At the HSE12 level, antiperovskite Li3SeH shows a calculated band-gap energy of 4.83 eV. According to GGA-PBEsol, triclinic AlCd2AgSe4 (P1) has a calculated band-gap energy of 0.21 eV. According to RS-DDH, pyrochlore In2Si2O7 (under an applied pressure of 15 GPa) has a calculated band-gap energy of 4.96 eV. According to HSE, trigonal PtSrTeO6 (P312) has a calculated band-gap energy of 4.11 eV. At the HSE level, hexagonal ZnIrLa (P-62m) shows a calculated band-gap energy of 0.00 eV. According to SCAN+rVV10, cubic NaTaO3 (Pm-3m) has a calculated band-gap energy of 2.73 eV. In the lab, NaTaO3 (orthorhombic perovskite, Pnma) shows a band gap of 4.0 eV. According to TM, trigonal NiCuCs2Cl6 (P-3m1) has a calculated band-gap energy of 0.00 eV. According to GW (G₀W₀@r²SCAN), monoclinic SnSe2 (P21/c) has a calculated band-gap energy of 2.75 eV. As measured, SnSe2 (P-3m1) has a band gap of 1.31 eV (indirect absorption edge at 5-300 K). At the r²SCAN0 level, MgCdS2 (Cm) shows a calculated band-gap energy of 4.14 eV. According to TPSSh, triclinic AlIn5As2P4 (P1) (+1% (010) biaxial strain) has a calculated band-gap energy of 1.31 eV. At the HSE level, orthorhombic TiMoSe4 (Cmmm) shows a calculated band-gap energy of 0.00 eV. According to PBEsol+DMFT, MoMnAs (P4/nmm) (remark: not the ground state) has a calculated band-gap energy of 0.00 eV.